Computed values

Q: What does HSE06 hybrid DFT give for Ge3Se5Sn3Te (space group P4mm, #99) ((001) plane strained biaxially by -0.8%)?
A: The calculated E_gap is 0.35 eV.

Task: estimate the HISS result for ScCsSe2 (space group R-3m).
Answer: calculated E_gap 2.60 eV

Task: estimate the MGGAC result for Al5AsN3P (space group Imm2, #44).
Answer: calculated E_gap 0.62 eV

Q: What does DFT (PBEsol) give for α-MoNiO4 (biaxially strained by +2.4% in the (001) plane, cell otherwise fixed)?
A: The calculated E_gap is 1.00 eV.
Measurements on unstrained MoNiO4 (C2/m) find a band gap of 2.2 eV.

Task: estimate the QSGW result for ordered CaSe0.8Te0.2 (space group I4/m, #87).
Answer: calculated E_gap 3.98 eV

Q: What does HSE06 hybrid DFT give for CdCrPt2 (space group P4/mmm, #123) (constrained to the CrPt2Ag lattice)?
A: The calculated E_gap is 0.00 eV.

Task: estimate the HSE06 hybrid DFT result for Mg2Ge (space group Pnma) (-1.6% biaxial strain in the (001) plane).
Answer: calculated E_gap 0.00 eV
When unstrained Mg2Ge (Fm-3m) is measured, the band gap is 0.74 eV (extrapolated to 0 K).

Q: What does DFT (PBEsol) give for ZrFeOs2B2 (space group Cmmm) (spins parallel)?
A: The calculated E_gap is 0.00 eV.